HSE06 gives LiBaF3 (Pm-3m) a calculated band gap of 8.8 eV. When LiBaF3 (Pm-3m) is measured, the optical gap is 10.08 eV (single crystal, VUV absorption edge).
r2SCAN+U gives Ga2MoO6 (P321) a magnetic moment of 0.0 μB per atom.
PBEsol predicts that HBO2 (P21) has a volume of 7 Å³ per atom. When HBO2 (P21/c) is measured, the volume is 8.79 Å³/atom (183 K, diffraction).
r2SCAN+rVV10 predicts that Hf4Al11Si (Pmmm) has a spin polarisation of the current, negative for the minority spin of 0.0 %, a root-mean-square Fermi velocity of 6.29 10⁵ m/s, a lowest plasma frequency of any direction of 3.46 eV, a resistivity times mean free path of 17.4 10⁻¹⁶ Ω m², a resistivity times mean free path, along the best axis of 14.5 10⁻¹⁶ Ω m² and a resistivity times mean free path, along the worst axis of 27.6 10⁻¹⁶ Ω m².
r2SCAN+rVV10 predicts that Na3BiO4 (P2/c) has a volume of 13 Å³ per atom. In the lab, it shows a volume of 13.08 Å³/atom (diffraction).
HSE06 predicts that Cs2SrBeI6 (Cmc21) has a calculated band gap of 4.8 eV.
r2SCAN gives ScNbOs2 (Fm-3m) a formation energy of -0.5 eV per atom.
r2SCAN+rVV10 gives KMgP (P4/nmm) a density of 2.12 g/cm³, an energy above competing phases of -172 meV/atom and a cohesive energy of 2.91 eV/atom.
r2SCAN gives Zr6ReSb2 (P-62m) a formation energy of -0.6 eV per atom.
r2SCAN+rVV10 gives Li2Ca3Hf8N12 (R-3m) a least plasma energy over polarisations of 0.83 eV, a share of sunlight that a flat surface absorbs of 51 %, a plasmonic quality −ε1/ε2 at 633 nm of 1.16, a reflectance at 633 nm of 51 %, a transmittance of daylight through a film 10 nm thick of 83 % and a contrast of the reflectance between polarisations at 633 nm of 29 points.
r2SCAN+rVV10 gives CaO a density of 3.41 g/cm³, an energy above competing phases of -976 meV/atom and a cohesive energy of 5.81 eV/atom. Measurements on it find a density of 3.32 g/cm³ (theoretical density) and a cohesive energy of 1061 kJ/mol.
PBEsol predicts that SrCu2 (I41/amd) has a logarithmic mean energy of the phonons that couple of 11.9 meV and a product of λ and the phonons' mean square energy of 40 meV².
r2SCAN+rVV10 gives LuY2ScCl6 (Cm) a volume of 24 Å³ per atom.
r2SCAN+rVV10 predicts that Tl3SrCl5 (Cm) has a volume of 29 Å³ per atom.
r2SCAN gives Ag2BaSiSe4 (I222) a density of 5.46 g/cm³, an energy above competing phases of -32 meV/atom and a cohesive energy of 3.75 eV/atom. In the lab, Ag2BaSiSe4 (tetragonal, I-42m) shows a density of 5.631 g/cm³ (calculated from X-ray cell).
HSE06 gives BiSbSe2I2 (P21/m) a calculated least direct gap of 2.02 eV.
Boltzmann equation in PET-MAD, on a structure that the potential relaxed and DFT didn't predicts that NbS2I2 (C2/m) (temperature: 300) has a mean lattice thermal conductivity at 300 K by the Boltzmann equation in a learned potential of 2.40 W/(m K), a lattice thermal conductivity in its best direction at 300 K by the Boltzmann equation in a learned potential of 4.00 W/(m K), a lattice thermal conductivity in its worst direction at 300 K by the Boltzmann equation in a learned potential of 0.37 W/(m K), a ratio of the best direction's lattice thermal conductivity to the worst's at 300 K by the Boltzmann equation in a learned potential of 10.93, a mean lattice thermal conductivity with one isotope of each element at 300 K by the Boltzmann equation in a learned potential of 2.40 W/(m K) and a mean width of the phonons, as a share of their frequency, at 300 K by the Boltzmann equation in a learned potential of 1.8 %.
r2SCAN predicts that KH3F4 (R3) has an electronic permittivity of 1.57, a lowest optical vibration at Γ of 39 cm⁻¹ and a highest vibration at Γ, with the longitudinal shift of 3010 cm⁻¹.
r2SCAN predicts that ordered Na0.5Li0.5ZnSb (I-42d) has a magnetic moment of 0.0 μB per atom.
r2SCAN gives HfH (R3m) a volume of 12 Å³ per atom.
HSE06 gives Pb2Sb2Te5 (P-3m1) a calculated band gap of 0.7 eV.
r2SCAN predicts that A-site-ordered double perovskite BaSmMn2O6 (P4/mmm) (remark: 4f moments left out) has a largest atomic moment of 2.96 μB, a magnetisation of 0.70 T, a size of the spin polarisation at Fermi level of 100 % and a lead of parallel spins over the best other order of 17 meV per magnetic atom.
HSE06+D3 predicts that In2GaAsSe3 (P3m1) has a volume of 25 Å³ per atom.
r2SCAN+rVV10 predicts that Na4BaTe2 (Pm) (wavelength: 1550, thickness: 10) has a redness a* of 13, a yellowness b* of 18, a chroma C* of 22, a share of sunlight that a flat surface absorbs of 66 %, a transmittance of daylight through a film 10 nm thick of 91 % and a width of the hyperbolic range of photon energy of 0.82 eV.